{"compound": "rhombohedral Ag2F3", "space_group": "R-3c", "system": "initial space group R-3c", "method": "AM05", "near-Fermi-level density of states (DOS, window half-width ≈ 0.2 eV) [states/eV per atom]": 0.432}
{"compound": "tetragonal strontium tin oxide", "space_group": "I4/mcm", "system": "under biaxial strain of -3% in the (001) plane", "method": "SevenNet-0 (machine-learned potential)", "mean atomic volume [Å³/atom]": 13.2, "lab value": "unstrained SrSnO3 (Pnma): volume = 13.07 Å³/atom (diffraction)"}
{"compound": "MnRhAsO", "space_group": "Pmmn", "system": "spins 90° spiral", "method": "LDA", "remark": "doubtful", "ΔE vs. the calculation with initially parallel spins [meV per Mn atom]": -51.46}
{"compound": "orthorhombic Mo3Co3Ni2", "space_group": "Pmm2", "method": "PBEsol", "near-Fermi-level density of states (DOS, window half-width ≈ 0.2 eV) [states/eV per atom]": 1.085, "spin polarization P close to the Fermi level [%]": -28.10, "shear modulus (VRH average) [GPa]": 73.49, "isotropic Young's modulus in the Voigt–Reuss–Hill (VRH) scheme [GPa]": 200.5, "maximum local spin moment [μB]": 1.463, "Poisson's ratio (Voigt–Reuss–Hill average)": 0.364}
{"compound": "rhombohedral Sr3In2O4Te2", "space_group": "R-3m", "system": "external pressure of 6 GPa", "method": "rVV10", "near-Fermi-level density of states (DOS, window half-width ≈ 0.4 eV) [states/eV per atom]": 0.274}
{"compound": "AgCo4Ni3", "space_group": "C2/m", "method": "SevenNet-l3i5 (machine-learned potential)", "formation enthalpy [eV/atom]": 0.17}
{"compound": "rhombohedral In4Al3P5As2", "space_group": "R3m", "system": "+3% strain applied along the [11-20] axis", "method": "HSE06", "calculated energy gap [eV]": 1.58}
{"compound": "hexagonal TaNi7", "space_group": "P-6m2", "method": "SevenNet-l3i5 (machine-learned potential)", "shear modulus (VRH average) [GPa]": 65.35, "isotropic Young's modulus in the Voigt–Reuss–Hill (VRH) scheme [GPa]": 177.6, "elastic modulus C11 [GPa]": 304.6, "elastic modulus C12 [GPa]": 181.9, "elastic modulus C13 [GPa]": 145.4, "elastic modulus C33 [GPa]": 333.1}
{"compound": "hexagonal Ga2TeSe", "space_group": "P63mc", "system": "under biaxial strain of -1.6% in the (0001) plane", "method": "rev-vdW-DF2", "mean atomic volume [Å³/atom]": 27.3}
{"compound": "trigonal Mn6O", "space_group": "P-31m", "system": "uniaxial ε_[11-20] = -2.25%, ε_⊥ = 0", "method": "CHGNet 0.3.0 (machine-learned potential)", "remark": "doubtful: it relaxed to a cell whose proportions differ from the given one's by over 8%", "energy difference ΔE with respect to the unstrained lattice [meV/atom]": 5.035, "uniaxial stress σ (positive in tension) [GPa]": -7.278}
{"compound": "tetragonal BAlPSb", "space_group": "P-4m2", "method": "r2SCAN", "elastic modulus C33 [GPa]": 172.5, "elastic modulus C44 [GPa]": 49.77, "Poisson's ratio (Voigt–Reuss–Hill average)": 0.281, "empirical Vickers hardness estimate [GPa]": 6.926, "aggregate compressional wave velocity V_P [km/s]": 6.072, "aggregate shear-wave velocity V_S [km/s]": 3.352}
{"compound": "orthorhombic RuNi3Cu4", "space_group": "Cmm2", "method": "PBEsol", "near-Fermi-level density of states (DOS, window half-width ≈ 0.2 eV) [states/eV per atom]": 1.214, "spin polarization P close to the Fermi level [%]": -28.28, "shear modulus (VRH average) [GPa]": 77.74, "isotropic Young's modulus in the Voigt–Reuss–Hill (VRH) scheme [GPa]": 207.4, "maximum local spin moment [μB]": 0.324, "Poisson's ratio (Voigt–Reuss–Hill average)": 0.334}